Within GLLB-SC, Cd2MgS2Se (I-4m2) is found to have a calculated smallest valence-to-conduction band gap at the same k-point of 2.719 eV.
PdPtH6 (R-3) (-1.6% biaxial strain in the (10-10) plane) was studied in GGA-PBEsol, where its softest optical mode frequency at q = 0 (negative if unstable) equals 102.8 cm⁻¹.
Within optB88-vdW, Y3Si2 (R-3m) is found to have a volume of 28.3 Å3/atom.
CaIn2O4 (P21/m) was studied in HSE06, where its calculated band gap E_g equals 3.53 eV. Measurements on CaIn2O4 (orthorhombic, Pnma) find a band gap of 3.88 eV (powder, diffuse reflectance).